Calculated properties

AgP2BiSe6, sheet; LDA; calculated bandgap energy 1.31 eV
silver gallium selenide [Fdd2]; r2SCAN; calculated bandgap energy 0.76 eV [experiment: AgGaSe2 (I-42d): band gap 1.83 eV (direct)]
cubic F6K3Sc [Fm-3m]; HSE06; calculated bandgap energy 8.28 eV
Al3In4Sb7 [R3m], R3m-ordered, unlike-pair fraction 14%; HSE06; calculated bandgap energy 0.88 eV
Na2PtS2 [Immm], uniaxial strain ε = +1.6% along [010]; optPBE-vdW; calculated bandgap energy 0.67 eV
Th3P4-type La3Te4; OFR2; calculated bandgap energy 0.00 eV
Co3Ni2Ru5 [Amm2], Amm2-ordered, unlike-pair fraction 50%; PBEsol; calculated bandgap energy 0.00 eV
CoAl2Sn2 [C2/m]; LDA; calculated bandgap energy 0.00 eV
CdO6Sn4Zn [Pm], 5 GPa; r2SCAN; calculated bandgap energy 0.86 eV
Cd3Hg2Se4Te [Imm2]; SOGGA11; calculated bandgap energy 0.72 eV
CdMg7S6Se2 [P3m1], +3% (0001) biaxial strain, out-of-plane dimension fixed; HSE06; calculated bandgap energy 3.28 eV
TiMo2S8 [P-3m1]; HSE06+D3(BJ); calculated bandgap energy 0.60 eV
Ge2Pt3SiTi3 [Imm2]; SCAN; calculated bandgap energy 1.16 eV
KLuO2 [P63/mmc], 5 GPa; HSE06; calculated bandgap energy 5.71 eV
GeSb2Se6Si [R-3], R-3-ordered, unlike-pair fraction 0%; r2SCAN+D3(BJ); calculated bandgap energy 0.53 eV
C8H7BrS2 [P-1]; DD-r2SCANH; calculated bandgap energy 3.35 eV
Ag5Cr [C2/m]; PBEsol; calculated bandgap energy 0.00 eV
AsGeMgSb [P1]; r2SCAN; calculated bandgap energy 0.00 eV
IrO12Y6 [R-3], uniaxial strain ε = +4.5% along [0001]; r2SCANh; calculated bandgap energy 1.88 eV
Hf2RuNiBi2 [I-42d]; HSE06; calculated bandgap energy 0.63 eV
C22H15Cl2O6P [P1]; LDA; calculated bandgap energy 3.26 eV
CoHf4Zr [P4/mmm], uniaxial strain ε = +2.4% along [001]; HSE06; calculated bandgap energy 0.00 eV
In6S7 [P21/m], -0.75% biaxial strain in the (010) plane; HSE06; calculated bandgap energy 0.75 eV [experiment: unstrained In6S7 (P21/m): band gap 0.75 eV (intrinsic dark conductivity)]
Pt2SeTe [P4/mmm]; sX-LDA; calculated bandgap energy 0.00 eV